Q: What does DFT-r2SCAN give for the (210) surface of Rb6MgBr8 [Fm-3m]?
A: The surface energy is 0.2 J/m².

Task: estimate the r2SCAN+DMFT at 600 K with a fixed double counting, paramagnetic result for YMn2Si2 [I4/mmm] (double counting: fixed, kelvin: 600).
Answer: paramagnet's gap by DMFT 0.0 eV and largest instantaneous local moment along one axis by DMFT 2.54 μB

Q: What does DFT-r2SCAN give for B2 TaMo?
A: The magnetic moment is 0.0 μB per atom.

Q: What does r2SCAN+rVV10 give for CdZn2Te3 [Cc]?
A: The density is 5.75 g/cm³, the energy above competing phases is 5 meV/atom and the cohesive energy is 2.56 eV/atom.

Task: estimate the r2SCAN+rVV10 result for magnesite (MgCO3) [R-3c].
Answer: formation energy -2.3 eV per atom
Experimentally, it has a formation enthalpy of -1095.8 kJ/mol (298 K).

Task: estimate the r2SCAN+U+rVV10 result for Cu2FeO4 [Imma].
Answer: magnetic moment 0.0 μB per atom

Task: estimate the DFT-r2SCAN result for Ba3Ti3O8 [C2/m] (remark: the magnetic order is undecided).
Answer: magnetic moment 0.1 μB per atom

Task: estimate the DFT-r2SCAN result for Tb2BC [C2/m] (remark: 4f levels left out).
Answer: theoretical band gap 0.0 eV

Q: What does DFT-r2SCAN give for MgFe4Al [F-43m]?
A: The volume is 14 Å³ per atom.

Q: What does DFT-r2SCAN give for the (131) surface of Ti4Ni2As3 [Amm2] (NSP calculation)?
A: The surface energy is 1.5 J/m².

Q: What does DFT-r2SCAN give for Cr3AlC2 [P63/mmc]?
A: The formation energy is -0.1 eV per atom.

Task: estimate the DFT-HSE06 result for ordered Mg0.5Zn0.5O [P3m1].
Answer: theoretical least direct gap 3.53 eV, density 4.26 g/cm³ and energy above competing phases 42 meV/atom
In the lab, Mg0.5Zn0.5O (alloy, P63mc) shows a band gap of 4.5 eV (film).